Calculated properties

| Formula | Space group | Case | Theory | V/N [Å^3/atom] | expt. |
|---|---|---|---|---|---|
| Al4SiC4 | P63mc | at 1.5 GPa | r²SCAN-L | 11.1 | Al4SiC4 (P63mc) at ambient pressure: volume 11.20 Å³/atom (298 K, diffraction) |
| LuHfNO2 | Imma | - | PBEsol | 12.5 | - |
| wurtzite zinc monoxide | - | -2.4% biaxial strain in the (10-10) plane | HSE06 | 11.8 | unstrained ZnO (P63mc): volume 11.90 Å³/atom (298 K, diffraction) |
| Ti2HfVN4 | R3m | +3% biaxial strain in the (0001) plane | mBEEF | 10.1 | - |
| zinc tin diphosphide (ZnSnP2) | Aem2 | - | r²SCAN | 22.6 | - |
| CdZn4Se2Te3 | C2/m | at 1.5 GPa | r²SCAN | 22.5 | - |
| Sb2AlNAs2 | P-3m1 | - | WC | 18.8 | - |
| NbPt2 | Fd-3m | - | PET-OMat-S (machine-learned potential) | 16.8 | NbPt2 (Immm): volume 15.60 Å³/atom (diffraction) |
| SrNbF6 | Fm-3m | -1.2% uniaxial strain along [110] | PET-OMat-S (machine-learned potential) | 21.9 | - |
| B4NP2As | P3m1 | at 7.5 GPa | MS1 | 10.4 | - |
| CdSnSb2 | Pmn2_1 | - | PBEsol | 34.5 | - |
| Pd2Ge3 | P6_3/mmc | - | MS0 | 17.1 | - |
| Lu3Se2S | Immm | - | r²SCAN | 21.3 | - |
| SrSiF6 | R-3 | - | optPBE-vdW | 13.8 | - |
| FePt2Ge | Fm-3m | - | PBEsol | 14.4 | - |
| Ru2AgCu4 | R3m | - | PBEsol | 12.8 | - |
| Ta3TiMo2Pt2 | I4mm | - | r²SCAN | 16.4 | - |
| Zn4S2SeTe | P3m1 | - | PBEsol | 22.1 | - |
| ZnGeF6 | P-31c | - | r²SCAN | 11.5 | - |
| ZrPd2Cu | I4/mmm | -3% biaxial strain in the (110) plane | PBEsol | 14.7 | - |
| TiNb3SSe7 | Pm | - | rev-vdW-DF2 | 21.7 | - |
| La3CuSnSe7 | P6_3 | +1% biaxial strain in the (0001) plane | PET-OMAD-S (machine-learned potential) | 26.2 | - |
| LaWO4 | C2/c | - | SevenNet-0 (machine-learned potential) | 14.2 | - |
| thorium nitride iodide (ThNI) | P4/nmm | - | rev-vdW-DF2 | 25.9 | - |